Crystal; Space group; Method; Remark; Average volume per atom [Å3/atom]; measured
livingstonite (HgS8Sb4); -; BEEF-vdW; -; 27.6; volume 24.64 Å³/atom (diffraction)
wulfenite (lead molybdate); -; r²SCAN; -; 15.0; volume 14.88 Å³/atom (diffraction)
Eu3Sb4S9; Pnma; PBE0; -; 25.0; volume 24.77 Å³/atom (diffraction)
pyrite-type osmium ditelluride; -; r²SCAN; -; 22.5; volume 21.81 Å³/atom (diffraction)
rubidium metaborate (RbBO2); R-3c, No. 167; PBEsol; -; 16.0; volume 16.12 Å³/atom (293 K, diffraction)
C15 Pt2Tm; -; rev-vdW-DF2; -; 18.3; volume 17.97 Å³/atom (diffraction)
hexagonal tungsten carbide; P-6m2, No. 187; r²SCAN; -; 10.4; volume 10.38 Å³/atom (300 K, diffraction)
manganese bismuth telluride (Bi2MnTe4); R-3m, No. 166; B3LYP; it relaxed far from the starting structure; 44.4; volume 31.69 Å³/atom (diffraction)
KBO2; R-3c; PBEsol; -; 14.1; volume 14.37 Å³/atom (diffraction)
Sb2O3; Fd-3m; revPBE; -; 25.6; volume 17.34 Å³/atom (diffraction)
antifluorite sodium sulfide; Fm-3m, No. 225; PBE+D3; -; 22.3; volume 23.39 Å³/atom (diffraction)
grossular garnet Al2Ca3O12Si3; -; HSE06; -; 10.4; volume 10.41 Å³/atom (348 K, diffraction)
chalcopyrite silver indium sulfide; I-42d, No. 122; RPBE; -; 26.4; volume 24.16 Å³/atom (diffraction)
AuCu3-type Pd3Y; -; PET-OMATPES (a learned potential that was trained on r²SCAN), at its own relaxed structure and not DFT's; -; 17.2; volume 16.89 Å³/atom (diffraction)
jeppeite (potassium hexatitanate); C2/m, No. 12; HSE06; -; 12.6; volume 12.73 Å³/atom (diffraction)
Ga2Y; P6/mmm, No. 191; revTPSS; -; 20.3; volume 21.05 Å³/atom (diffraction)
TiOBr; Pmmn; r²SCAN+rVV10; -; 18.6; volume 18.77 Å³/atom (diffraction)
tantalum trichloride (TaCl3); C2/m, No. 12; r²SCAN+D4; -; 23.6; TaCl3 (Fd-3m): volume 41.17 Å³/atom (diffraction)
cubic scandium nitride; -; B3LYP; -; 11.6; volume 11.39 Å³/atom (diffraction)
rubidium calcium fluoride (RbCaF3); Pm-3m, No. 221; BEEF-vdW; -; 19.0; volume 17.56 Å³/atom (diffraction)
marcasite-type osmium diantimonide; -; PBE; -; 22.1; volume 21.24 Å³/atom (298 K, diffraction)
cubic La2O3; Ia-3; revPBE+D3; -; 18.2; volume 18.62 Å³/atom (diffraction)
potassium triniobate (KNb3O8); Cmcm, No. 63; HSEsol; -; 14.8; volume 14.91 Å³/atom (diffraction)
HoIr; Pm-3m, No. 221; HSE06+D3; -; 18.5; volume 19.36 Å³/atom (diffraction)
magnesium tetraboride (MgB4); Pnma, No. 62; PBE; -; 8.9; volume 9.04 Å³/atom (diffraction)
LaNi; Cmcm, No. 63; MACE-MPA-0 (a learned potential that was trained on PBE), at its own relaxed structure and not DFT's; -; 23.1; -
beta-strontium cyanamide; -; r²SCAN+rVV10; -; 17.0; volume 17.12 Å³/atom (293 K, diffraction)
δ-TaN; Fm-3m; PET-OMATPES (a learned potential that was trained on r²SCAN), at its own relaxed structure and not DFT's; -; 10.7; TaN (P6/mmm): volume 11.28 Å³/atom (diffraction)
La5Si3; I4/mcm, No. 140; r²SCAN; -; 28.3; volume 28.05 Å³/atom (diffraction)
α-indium(I) chloride; -; r²SCAN; -; 29.5; volume 29.56 Å³/atom (diffraction)
orthorhombic ruthenium sesquisilicide; -; vdW-DF3-opt2; -; 13.8; volume 13.45 Å³/atom (diffraction)
xenotime yttrium phosphate; -; HSE06+D3; -; 11.7; volume 11.94 Å³/atom (diffraction)